First-principles data

Experimentally, BaF2 (Fm-3m) has a smallest direct gap of 11.0 eV (far-UV reflectance). We ran HSE06 on cubic BaF2 in Fm-3m, cubic (initial structure: fluorite) and found that its calculated minimum direct energy gap is 8.859 eV.
We ran vdW-DF-cx on YLiS2 in P4/mmm, tetragonal (remark: doubtful: the gap is so narrow that the bands may be crossed or inverted) and found that its calculated minimum direct energy gap is 0.258 eV.
We ran HSE06 on SnMg2SiP4 in I-4, tetragonal and found that its calculated minimum direct energy gap is 2.339 eV.
We ran r²SCAN+SOC on Hg4SeTe3 in Pm, monoclinic (remark: doubtful: the gap is so narrow that the bands may be crossed or inverted) and found that its calculated minimum direct energy gap is 0.027 eV.
When InKS2 in I-4m2, tetragonal is calculated with TPSS, the calculated minimum direct energy gap is 1.807 eV.
When TaHfLuO6 in P4_2nm, tetragonal is calculated with DD-r²SCANH, the calculated minimum direct energy gap is 6.009 eV.
Measurements on CdS (sphalerite, F-43m) find a band gap of 2.42 eV (298 K). When CdS in P6_3mc, hexagonal is calculated with HSE06, the calculated minimum direct energy gap is 2.114 eV.
We ran HSE06 on BiYRa2O6 in C2/m, monoclinic and found that its calculated minimum direct energy gap is 3.624 eV.
We ran r2SCAN on InLuO3 in Imma, orthorhombic and found that its calculated minimum direct energy gap is 2.508 eV.
We ran TASK on chalcopyrite CuBSe2 (+1% isotropic strain within the (001) plane) and found that its calculated minimum direct energy gap is 2.060 eV.
In experiments on AlN (F-43m), the smallest direct gap is 5.93 eV (film, spectroscopic ellipsometry). When 3C-AlN (strained +3.6% in shear between [001] and [110]) is calculated with LDA, the calculated minimum direct energy gap is 4.420 eV.
When NaGeO6I in P312, trigonal (-1% isotropic strain within the (0001) plane) is calculated with sX-LDA, the calculated minimum direct energy gap is 5.746 eV, the strain energy per atom is 3.059 meV/atom and the mean in-plane stress σ∥ (positive = tensile) is -4.054 GPa.
When MgCdZn3Se5 in Imm2 is calculated with HSE06, the calculated minimum direct energy gap is 2.334 eV.
We ran HSE06+D3 on CClF3 in Cmc2_1, orthorhombic (8 GPa) and found that its calculated minimum direct energy gap is 8.773 eV.
When HfZn2O4 in C2/m, monoclinic ((010) plane strained biaxially by +1%, remaining dimensions unchanged) is calculated with DD-RSH-CAM+SOC, the calculated minimum direct energy gap is 6.055 eV.
We ran AK13 on Al4PAsSb2 in R3m, rhombohedral and found that its calculated minimum direct energy gap is 1.484 eV.
When Mg2Pb3S5 in R-3m (+2% uniaxial strain along [1-100]) is calculated with PBEsol0, the calculated minimum direct energy gap is 1.749 eV, the strain energy per atom is 1.988 meV/atom and the tension-positive uniaxial stress is 1.429 GPa.
When ZnMgSe2 in R-3m, rhombohedral (-3.6% isotropic strain within the (10-10) plane) is calculated with ωB97X, the calculated minimum direct energy gap is 5.842 eV.
When Al3GaP2Sb2 in Cm, monoclinic is calculated with HSE06, the calculated minimum direct energy gap is 1.409 eV and the hole effective mass (harmonic mean over directions) is 0.232 m_e.
We ran evGW@r²SCAN on InCuMg2Se4 in I-42m, tetragonal (same cell size and shape as Mg2CuGaSe4) and found that its calculated minimum direct energy gap is 1.983 eV.
We ran HSE06 on GaIn2N3 in P3m1, trigonal and found that its calculated minimum direct energy gap is 0.948 eV.
When Al2GaInN4 in R3m, rhombohedral (-1.2% isotropic strain within the (0001) plane) is calculated with HSE06, the calculated minimum direct energy gap is 2.139 eV.
We ran HSE06 on MgCd2ZnSO3 in Pm and found that its calculated minimum direct energy gap is 1.704 eV.
When NaLiCdTiO4 in I-4 is calculated with r²SCAN+D3(BJ), the calculated minimum direct energy gap is 4.159 eV.
We ran LDA on Ga2In3Sc3N8 in P2/m, monoclinic ((010) plane strained biaxially by +2.4%, remaining dimensions unchanged) and found that its calculated minimum direct energy gap is 1.219 eV.
We ran LDA on Ca2SrO3 in P-3m1, trigonal (2 GPa) and found that its calculated minimum direct energy gap is 3.546 eV.
In experiments on ZnTe (F-43m), the band gap is 2.26 eV. When ZnTe in P3m1 is calculated with PBEsol0, the calculated minimum direct energy gap is 2.792 eV.
We ran r²SCAN+D3(BJ) on InBiSb2Se6 in Cm, monoclinic and found that its calculated minimum direct energy gap is 0.909 eV.
When ZnLiCsO2 in I-4m2, tetragonal is calculated with HSE06, the calculated minimum direct energy gap is 4.178 eV.
When In4BAs3Sb2 in Cm, monoclinic is calculated with TASK, the calculated minimum direct energy gap is 0.271 eV.
We ran PBE0 on Zn6CdS7 in R3m, rhombohedral (strained +3.6% in shear between [11-20] and [0001]) and found that its calculated minimum direct energy gap is 3.406 eV, its strain energy per atom is 2.237 meV/atom and its τ is 0.965 GPa.
When LiScSe2 in P-3m1, trigonal is calculated with r²SCANh, the calculated minimum direct energy gap is 2.955 eV.